We ran DFT-LDA on BaTiO3 (#221) (at the lattice parameters of PbTiO3) and found that its calculated band gap is 1.81 eV. As measured, unstrained BaTiO3 (Pm-3m) has a band gap of 3.41 eV (thermal gap from high-temperature equilibrium conductivity (above 600 C), conductivity minimum vs PO2).
We ran r2SCAN meta-GGA on CoPd3Ni2 (#38) and found that its net magnetic moment is 0.78 μB/atom.
When Ca2TiNbO6 (#123) is calculated with DFT (PBEsol), the lowest optical phonon at the zone centre (negative if imaginary) is -28.22 cm⁻¹.
When MgGa2GeN4 (#82) (-0.75% (001) biaxial strain) is calculated with PET-OMat-S (machine-learned potential), the energy relative to the unstrained cell is 0.996 meV/atom and the mean in-plane stress, positive in tension is -1.826 GPa.
We ran MACE-MPA-0 (machine-learned potential) on VTaCSi (#160) and found that its volume is 13.0 Å³/atom.
When MgGeTi2O6 (#146) (-1.5% (11-20) biaxial strain) is calculated with SevenNet-0+D3(BJ) (machine-learned potential), the energy relative to the unstrained cell is -1.927 meV/atom and the mean in-plane stress, positive in tension is -1.872 GPa.
We ran DFT (PBEsol) on PdNiSi2 (#11) and found that its volume is 13.2 Å³/atom.
When Ag3Cu2NiSn2 (#38) (-1.5% (010) biaxial strain) is calculated with DFT (PBEsol), the volume is 15.7 Å³/atom.
We ran DFT (PBEsol) on HfMn3Fe3SiGe5 (#3) (-0.8% (100) biaxial strain) and found that its density of states within about 0.4 eV of the Fermi level is 0.693 states/eV per atom, its spin polarisation near the Fermi level is -25.90 %, its largest spin moment on one atom is 1.744 μB, its energy relative to the unstrained cell is 2.009 meV/atom and its mean in-plane stress, positive in tension is -3.204 GPa.
When InGa7Sb8 (P3m1) is calculated with DFT (PBE), the calculated band gap is 0.00 eV.
We ran DFT (PBE) on SnSi7 (Pm) (+1.5% biaxial strain in the (100) plane, other dimensions held) and found that its lowest optical phonon at the zone centre (negative if imaginary) is 53.98 cm⁻¹.
We ran DFT (PBE) on CuAu-I AlGaAs2 (remark: without LO-TO splitting) and found that its highest zone-center phonon frequency is 358 cm-1.
We ran r2SCAN meta-GGA on WPt2Si3 (#26) and found that its volume is 14.8 Å³/atom.
When Mg4SeTe3 (#160) is calculated with TPSS, the hole mass (harmonic mean over directions) is 0.494 m_e.
We ran PET-MAD-S 1.6 (machine-learned potential) on SnSi3C2Ge2 (Pmm2) (+2.4% biaxial strain in the (100) plane) (remark: doubtful: it relaxed to a cell whose proportions differ from the given one's by over 8%) and found that its volume is 16.9 Å³/atom.
We ran DFT (PBEsol) on B1 TiC and found that its volume is 9.9 Å³/atom. Experiment gives it a volume of 10.13 Å³/atom (diffraction).
We ran PW91 on Ta2TiVO8 (#44) (remark: doubtful: it includes the strain energy of another functional's geometry) and found that its formation energy is -2.81 eV/atom.
We ran DFT (PBEsol) on Ga2AlP3 (I-4m2) (+1.5% biaxial strain in the (001) plane) and found that its energy relative to the unstrained cell is 3.608 meV/atom and its mean in-plane stress, positive in tension is 1.949 GPa.
When InScN2 (#160) is calculated with DFT-LDA, the formation energy is -1.10 eV/atom.
We ran DFT (PBE) on HfTiN (#65) and found that its density of states within about 0.2 eV of the Fermi level is 0.465 states/eV per atom.
We ran r2SCAN meta-GGA on TiCu (P-6m2) (at 3 GPa) and found that its lattice constant a is 2.666 Å, its lattice constant c is 4.502 Å, its density is 6.679 g/cm³, its mean distance to the nearest neighbour is 2.666 Å, its shortest distance from Ti to its first shell of neighbours is 2.666 Å and its longest distance from Ti to its first shell of neighbours is 2.727 Å. When TiCu (amorphous) at ambient pressure is measured, the density is 6.25 g/cm³.
We ran r2SCAN meta-GGA on GaSnB2 (#166) (under an applied pressure of 7.5 GPa) and found that its density of states within about 0.2 eV of the Fermi level is 0.346 states/eV per atom and its mean Fermi velocity is 12.56 10⁵ m/s.
We ran DFT (PBEsol) on HfNbTi2Si4 (#47) (under an applied pressure of 2.5 GPa) and found that its density of states within about 0.2 eV of the Fermi level is 0.547 states/eV per atom.
When CaMgNH (I41md) (+1.5% biaxial strain in the (100) plane, other dimensions held) is calculated with PBE+D3(BJ), the energy relative to the unstrained cell is 2.871 meV/atom and the mean in-plane stress, positive in tension is 2.430 GPa.
When Ge2SbGaSe5 (P3m1) is calculated with SCAN (remark: doubtful: the gap is so narrow that the bands may be crossed or inverted), the calculated band gap is 0.04 eV.
When 6H-CdI2 (#164) (-3% (0001) biaxial strain) is calculated with PET-OMAD-S+D3(BJ) (machine-learned potential), the energy relative to the unstrained cell is 10.26 meV/atom and the mean in-plane stress, positive in tension is -1.846 GPa.
When GeTi2O6 (C222) is calculated with r2SCAN meta-GGA (remark: doubtful), the mean electron effective mass is 1.56 m_e.
We ran optB88-vdW on HfWVC3 (#164) (under an applied pressure of 15 GPa) and found that its density of states within about 0.4 eV of the Fermi level is 0.410 states/eV per atom.
We ran CHGNet 0.3.0+D3(BJ) (machine-learned potential) on ZrSe2 (#164) and found that its volume is 25.1 Å³/atom.
We ran DFT (PBE) on Ga5As2Sb3 (#160) (+1.5% [0001] uniaxial strain) and found that its volume is 27.8 Å³/atom.
When Ga3As2Bi (#119) (at the lattice parameters of Ga3As2Sb) is calculated with PET-OMAD-S+D3(BJ) (machine-learned potential), the shear modulus (Hill average) is 27.29 GPa, the Young's modulus (Hill average) is 72.43 GPa, the elastic constant C11 is 109.9 GPa, the elastic constant C12 is 39.30 GPa, the elastic constant C13 is 59.39 GPa and the elastic constant C33 is 92.02 GPa.
We ran r2SCAN meta-GGA on Nb2CuAl (#47) (under biaxial strain of +1% in the (001) plane, other dimensions fixed) (remark: doubtful) and found that its mean Fermi velocity is 3.636 10⁵ m/s.